Calculated properties

HSE06 hybrid DFT predicts that a neutral Al vacancy (V$_{Al}$) (site 2 of 4) in ordered AlP$_{0.75}$As$_{0.25}$ [#8] (32 atoms/cell) has a theoretical maximum gap around the Fermi energy of 1.291 eV, a theoretical energy gap between occupied and unoccupied states of 0.439 eV, a net magnetic moment of the simulation cell (spin only) of 3 Bohr magnetons and a largest single-site spin moment (m$_{max}$) of 0.268 Bohr magnetons.
DFT (PBEsol) gives the (010) NiSi surface [#59] (6.5 Å thick film) a density of states at the Fermi level of 0.322 states/eV per atom.
DFT (PBEsol) predicts that Ca2Cd6SiGe [P4mm] has a D$_{calc}$ of 6.245 g/cc, an average nearest-neighbor distance of 2.760 Å, an a-axis lattice constant of 6.169 Å, a cell length c of 5.976 Å, a mean bond length at the Si site for 5-fold coordination of 2.662 Å and a mean bond length at the Ge site for 5-fold coordination of 2.715 Å.
PET-MAD-S 1.6 (machine-learned potential) predicts that GaBNSb [P3m1] has a formation energy per atom of 0.04 eV atom⁻¹.
PET-OMAD-S (machine-learned potential) predicts that LaRu$_3$SiGe [#194] has a shear modulus (VRH average) of 74.65 GPa, a Young's modulus (Voigt–Reuss–Hill average) of 195.4 GPa, a frequency of the highest optical mode at Γ in the computed cell of 395.5 cm^-1, a Poisson's ratio ν$_H$ in the Hill approximation of 0.309, a longitudinal wave velocity of the polycrystalline aggregate of 5.488 km/s and a transverse wave speed c$_T$ in a polycrystalline solid of 2.886 km/s.
DFT (PBE) predicts that YSc$_2$Al$_2$N$_5$ [#12] (remark: doubtful) has a conduction-band effective mass of 0.33 mₑ.
In experiments on LaCo5 (P6/mmm), the ordered moment is 1.6 μB (for Co, 293 K, time-of-flight neutron powder diffraction). DFT (PBEsol) predicts that CaCu5-type LaCo$_5$ has a density of states N(E) averaged over approximately E$_F$ ± 0.4 eV of 1.483 states/eV per atom, a DOS spin polarization near E$_F$ of -69.46 % and a largest single-site spin moment (m$_{max}$) of 1.449 Bohr magnetons.
HSE06@PBE predicts that Sn4Se7S [R3m] has a theoretical band gap of 0.96 eV.